DFT results

According to DFT (r2SCAN), Mg2Ga3AlO8 (No. 160) has a direction-averaged hole mass m_h (harmonic mean) of 1.480 m_e. According to SOGGA, MgGe3S2Se2 (No. 166) has a calculated min. direct gap of 0.295 eV. According to DFT (PBEsol), AgCd2AlSe4 (No. 121) has a bulk elastic modulus of 56 GPa. At the DFT (PBEsol) level, Al2HfZn3 (P4/mmm) (remark: without LO-TO splitting) shows a maximum zone-center phonon frequency (no LO-TO splitting) of 287 1/cm. At the HLE16 level, CsBaP (No. 129) (remark: doubtful) shows a direction-averaged hole mass m_h (harmonic mean) of 1.951 m_e. According to DFT (r2SCAN), Ba2O5I (No. 5) (keeping the Sr2O5I lattice) has a calculated E_g of 0.00 eV. At the r2SCAN+rVV10+SOC level, Ba2AgCu (No. 160) shows an average volume per atom of 37.8 Å^3/atom. At the PET-OMat-S+D3(BJ) (machine-learned potential) level, ZrVI6 (No. 162) (at 8 GPa) (remark: not the ground state) shows an average volume per atom of 27.5 Å^3/atom. When MgZn2O3 (alloy, P63mc) is measured, the band gap is 3.99 eV (film, optical transmission). According to CAM-B3LYP, MgZn2O3 (No. 156) (+4.5% equibiaxial strain in (0001), other strain components zero) has a calculated E_g of 5.81 eV. According to hybrid DFT (HSE06), Fr2CuAgTiSe4 (No. 21) (keeping the Fr2CuAgTiTe4 lattice) has a calculated E_g of 2.11 eV. According to DFT (r2SCAN), Sb2B3P4As (R3m) (on the lattice of Al2B3P4As) has a D(E) averaged from about 0.2 eV below to about 0.2 eV above E_F of 0.200 states/eV per atom. At the HSE06+BSE level, Ba2HFI2 (No. 115) shows a n_BSE(589 nm) of 2.244. At the AK13 level, ordered Mg0.5Hg0.5S (No. 115) shows a direction-averaged hole mass m_h (harmonic mean) of 0.688 m_e. According to WC, LuScGe2 (Amm2) has a D(E) averaged from about 0.2 eV below to about 0.2 eV above E_F of 0.484 states/eV per atom and a Fermi velocity averaged over the Fermi surface of 4.742 10⁵ m/s. According to DFT (LDA), AlInGa2As3Sb (No. 38) has an average volume per atom of 25.3 Å^3/atom. At the DFT (r2SCAN) level, VZn2Ga (No. 123) shows a lattice parameter along the a axis of 3.755 Å, a c lattice constant of 3.883 Å, a volumetric mass density of 7.626 g/cm^3 and an average nearest-neighbour interatomic distance of 2.655 Å.